First-principles data

- V4CoNi3Si4 (Pmm2), at 8 GPa: DFT-PBEsol density of electronic states g(E) within roughly 0.4 eV on either side of the Fermi level 0.629 states/eV per atom
- Y5Ge3 (P63/mcm): DFT (r2SCAN) density of electronic states g(E) within roughly 0.4 eV on either side of the Fermi level 0.524 states/eV per atom
- Mn2IrO4 (Imma), 62% unlike-species pairs, Imma ordering: v2-sregTM (remark: not the ground state) density of electronic states g(E) within roughly 0.4 eV on either side of the Fermi level 0.540 states/eV per atom, spin polarization around the Fermi energy -31.62 %, maximum site-projected spin moment 4.318 μB
- RhCoPtAl (Pmmm), spins parallel: DFT (r2SCAN) (remark: doubtful: it relaxed to a cell whose proportions differ from the given one's by over 8%) density of electronic states g(E) within roughly 0.4 eV on either side of the Fermi level 0.630 states/eV per atom, spin polarization around the Fermi energy -49.98 %, maximum site-projected spin moment 2.119 μB
- NbMoSeTe3 (P-6m2), -1.5% strain applied along the [1-100] axis: BEEF-vdW density of electronic states g(E) within roughly 0.4 eV on either side of the Fermi level 0.632 states/eV per atom, strain-induced change in total energy 1.671 meV atom⁻¹, tension-positive uniaxial stress -1.280 GPa
- Y6As2SbBi3 (C2/m): DFT-PBEsol density of electronic states g(E) within roughly 0.4 eV on either side of the Fermi level 0.188 states/eV per atom
- BaCaZn2Sn2 (Imm2): DFT (r2SCAN) density of electronic states g(E) within roughly 0.4 eV on either side of the Fermi level 0.246 states/eV per atom
- Cu4O3 (I41/amd), -0.75% strain applied along the [100] axis: DFT-PBEsol density of electronic states g(E) within roughly 0.4 eV on either side of the Fermi level 0.443 states/eV per atom, spin polarization around the Fermi energy 3.81 %, maximum site-projected spin moment 0.277 μB; vs experiment: Cu4O3 (I41/amd): ordered moment 0.46 μB (for Cu, on Cu²⁺, the only magnetic site, by neutron diffraction, on a natural single crystal)
- Sn6GePb5 (P3m1): TASK density of electronic states g(E) within roughly 0.4 eV on either side of the Fermi level 0.161 states/eV per atom
- TaNb5C3Te6 (Cm): BEEF-vdW density of electronic states g(E) within roughly 0.4 eV on either side of the Fermi level 0.374 states/eV per atom
- Fe3Au5 (P2/m): BEEF-vdW (remark: not the ground state) density of electronic states g(E) within roughly 0.4 eV on either side of the Fermi level 1.000 states/eV per atom, maximum site-projected spin moment 2.938 μB
- Ag2CuAu9 (C2/m): hybrid DFT (HSE06) density of electronic states g(E) within roughly 0.4 eV on either side of the Fermi level 0.220 states/eV per atom
- Cu4Sb6N12O (I-43m): DFT (LDA) density of electronic states g(E) within roughly 0.4 eV on either side of the Fermi level 0.700 states/eV per atom
- V4O9 (Pnma), +1.5% strain applied along the [010] axis: rev-vdW-DF2 density of electronic states g(E) within roughly 0.4 eV on either side of the Fermi level 0.279 states/eV per atom, spin polarization around the Fermi energy 51.01 %, maximum site-projected spin moment 1.048 μB
- Fe6Mn3PdNi2 (P4/mmm): DFT-PBEsol (remark: doubtful) density of electronic states g(E) within roughly 0.4 eV on either side of the Fermi level 1.101 states/eV per atom, spin polarization around the Fermi energy -2.80 %, Hill-averaged shear modulus GH 119.5 GPa, Hill Young's modulus EH 298.1 GPa, elastic constant C11 426.8 GPa, elastic constant C12 26.62 GPa
- Ir5Co (Amm2), two-up, two-down spin sequence: BLYP density of electronic states g(E) within roughly 0.4 eV on either side of the Fermi level 1.433 states/eV per atom, maximum site-projected spin moment 1.566 μB